DFT results

B2NP [P3m1], -0.75% biaxial strain in the (0001) plane / PBE / computed energy band gap: 0.3 eV
CsHgF₃ [No. 221], on the lattice of CsCdF3 / LDA+SOC / computed energy band gap: 0.3 eV
hexagonal diamond Si [P63/mmc], +0.75% shear strain between [1-100] and [11-20] / GW (G₀W₀@PBE) / computed energy band gap: 0.8 eV; vs observed: unstrained Si (4-layer polytype, P63/mmc): band gap 1.2 eV (optical transmission)
HfPdPb [No. 216], on the lattice of HfPdSn / GW (G₀W₀@PBE) / computed energy band gap: 0.6 eV
rock-salt strontium monosulfide, +1% uniaxial strain along [001] / HSE06@PBE / computed energy band gap: 3.5 eV; vs observed: unstrained SrS (Fm-3m): band gap 4.1 eV
potassium lanthanum sulfide [No. 166] / LDA / computed energy band gap: 2.4 eV; vs observed: KLaS2 (R-3m): band gap 3.82 eV (doped, band edge in photoluminescence excitation)
β-diplatinum silicide / PBE / computed energy band gap: 0.0 eV
TiSiC₂ [No. 115] / SCAN / computed energy band gap: 0.9 eV
α-quartz SiO2 [P3121], +2.4% biaxial strain in the (0001) plane / PBE+D3 / computed energy band gap: 5.7 eV; vs observed: unstrained SiO2 (quartz, P3121): band gap 9.3 eV (single crystal, 298 K, indirect)
K₂NaRhF₆ [No. 225] / GW (G₀W₀@PBE) / computed energy band gap: 5.9 eV
cubic strontium difluoride / r2SCAN / computed energy band gap: 7.6 eV
LiF [Fm-3m], at 15 GPa / r2SCAN+D3(BJ) / computed energy band gap: 11.6 eV; vs observed: LiF (Fm-3m) at ambient pressure: band gap 13.6 eV (direct, at zone centre)